First-principles data

* Ni-Pt-Zn compound NiPt₄Zn₃ [#139]: r2SCAN shear modulus 74 GPa, Young's modulus 198 GPa
* VFe [Pm-3m]: r2SCAN largest atomic moment 2.46 μB, magnetisation 0.37 T, size of the spin polarisation at Fermi level 33 %; vs experimental value: ordered moment 1.14 μB (CsCl type, ordered, for Fe, approximate, derived from sublattice moments of 80% ordered sample), saturation moment per atom 0.41 μB (saturation magnetisation)
* Sr₆CaSn(BO₃)₆ [#148]: r2SCAN shear modulus 44 GPa, Young's modulus 111 GPa
* Y5Sb3 [P63/mcm]: PBEsol shear modulus 42 GPa, Young's modulus 106 GPa
* ScTi₄N (scandium titanium nitride) [#15]: r2SCAN calculated band gap 0.0 eV
* Pd-Cu compound Pd₄Cu [#139]: r2SCAN (remark: the magnetic order is undecided) largest atomic moment 0.35 μB, magnetisation 0.17 T, size of the spin polarisation at Fermi level 63 %, lead of parallel spins over the best other order 0.0 meV per magnetic atom
* Mg-Zr-Al compound MgZrAl₂ [#123], (100) surface: r2SCAN surface energy 1.5 J/m2
* Rh-Pt-Be-Zn compound RhPtBeZn [#216]: r2SCAN shear modulus 86 GPa, Young's modulus 227 GPa